Calculated properties

(11-20) GaAl3Sb4 surface (space group R3m), 11.0 Å thick layer | DFT (PBE) | surface formation energy 0.52 J/m²
rock-salt SrTe (space group Fm-3m) | PET-OMAD-S (machine-learned potential) | polycrystalline shear modulus in the Voigt-Reuss-Hill approximation 20.40 GPa | Young's modulus (Voigt–Reuss–Hill average) 50.61 GPa | single-crystal elastic constant C11 80.71 GPa | single-crystal elastic constant C12 8.43 GPa | single-crystal elastic constant C44 13.63 GPa | ν_VRH 0.241
HfZr2CN2 (space group P3m1), neutral H interstitial defect (H(i)), supercell of 24 atoms | DFT (PBE) | D(E) averaged from about 0.4 eV below to about 0.4 eV above EF 0.294 states/eV per atom
Al5In3P3As2Sb3 (space group Pm) | r2SCAN meta-GGA | avg. distance from In to its 4 NNs 2.660 Å | avg. distance from Al to its 4 NNs 2.526 Å
GaAl4As5 (space group I-4) | DFT (PBEsol) | longitudinal sound velocity vl (polycrystalline) 5.596 km/s | polycrystalline transverse sound velocity 3.153 km/s | Debye temperature from elastic wave velocities 367.3 K
SrZrAs2 (space group R-3m), neutral Sr vacancy, 28-atom cell, from the pure elements | PBE+rVV10L (remark: doubtful: it includes the strain energy of another functional's geometry) | formation energy E_f 3.84 eV
alpha-GeS | PBE+rVV10L | computed band gap 1.05 eV [experiment: band gap 1.6 eV]
In3AlGaP3As2 (space group Cm) | PET-MAD-S 1.6 (machine-learned potential) | polycrystalline shear modulus in the Voigt-Reuss-Hill approximation 34.32 GPa | Young's modulus (Voigt–Reuss–Hill average) 87.54 GPa | frequency of the highest optical mode at Γ in the computed cell 408.6 cm^-1 | mixing energy relative to In3Ga2P3As2 and In3Al2P3As2 in the Cm structure -2.388 meV per atom | ν_VRH 0.275 | empirically estimated Vickers hardness 5.183 GPa
zinc-blende AlAs, S-on-As substitution (S(As)), 1-in-16 replacement | DFT (PBE) (remark: doubtful) | net spin magnetic moment per cell 0.165 μB | largest local magnetic moment (spin contribution) 0.003 μB
(11-20) TiMoN2 surface (space group P-6m2), 7.0 Å thick layer | RPBE | D(E) averaged from about 0.2 eV below to about 0.2 eV above EF 0.693 states/eV per atom
HgZn3S2Te2 (space group P3m1), I-on-Te substitution (I(Te)) (site 1 of 4), 1-in-12 replacement | DFT-LDA | computed ε(lowest unoccupied) − ε(highest occupied) 0.000 eV
ZrTiN2 (space group P4/mmm), neutral Zr vacancy defect (Vac(Zr)), 32-atom supercell at +1.5% (001) epitaxial strain | r2SCAN meta-GGA | D(E) averaged from about 0.4 eV below to about 0.4 eV above EF 0.379 states/eV per atom
MoO3-II, isolated sheet, number of layers: 1 | HSE06@PBE | computed smallest valence-to-conduction band gap at the same k-point 4.151 eV [experiment: MoO3 (orthorhombic alpha-MoO3, Pnma): smallest direct gap 3.2 eV (nanostructure, diffuse reflectance spectroscopy)]
Co3NiSi2 (space group Pm) | DFT (PBEsol) | D(E) averaged from about 0.4 eV below to about 0.4 eV above EF 0.885 states/eV per atom | spin polarization P close to the Fermi level -10.48 % | largest local magnetic moment (spin contribution) 0.393 μB
WMoS3Se (space group Cm), isolated sheet, 2-layer stack | r²SCAN+D3(BJ) | energy of cleavage 0.47 J/m²
Li5TaO5 (space group C2/m), W-on-Ta substitution (W(Ta)), 1-in-6 replacement | PBEsol0 | computed max. energy gap near EF 3.208 eV | computed ε(lowest unoccupied) − ε(highest occupied) 2.307 eV | net spin magnetic moment per cell 1 μB | largest local magnetic moment (spin contribution) 0.401 μB
MgPb (space group C2/m), (100) surface, 21.9 Å film | DFT-LDA | vacuum work function 3.95 eV
CSi7 (space group Pmm2), In-on-C substitution (In(C)), 1-in-4 replacement | r²SCAN+SOC | ΔE_sub 0.23 eV
MgZn3O4 (space group P3m1), neutral O vacancy defect (Vac(O)) (site 1 of 4), supercell of 32 atoms | vdW-DF-C09 | computed max. energy gap near EF 1.665 eV | computed ε(lowest unoccupied) − ε(highest occupied) 1.665 eV [experiment: Mg0.25Zn0.75O (alloy, wurtzite, P63mc): band gap 3.8 eV (film, 300 K, optical absorption)]
Sc2InAlO6 (space group R3), neutral native Sc interstitial (Sc(i)), supercell of 40 atoms | DFT (PBEsol) | maximum change in position of a host atom 0.752 Å
(111) fluorite-type AuGa2 surface, 14.3 Å thick layer | r2SCAN meta-GGA | D(E) averaged from about 0.2 eV below to about 0.2 eV above EF 0.385 states/eV per atom
B2NAs (space group P3m1) | GFN1-xTB (tight binding) | volume per atom 9.8 Å^3/atom
GaBi (space group P4/nmm), (001) surface, 9.4 Å film | SCAN (remark: doubtful: it includes the strain energy of another functional's geometry) | surface formation energy 0.18 J/m²
(110) Li3Ag2 surface (space group P4/mmm), 8.9 Å thick layer | PBE+D4 (remark: doubtful: it includes the strain energy of another functional's geometry) | surface formation energy 0.82 J/m²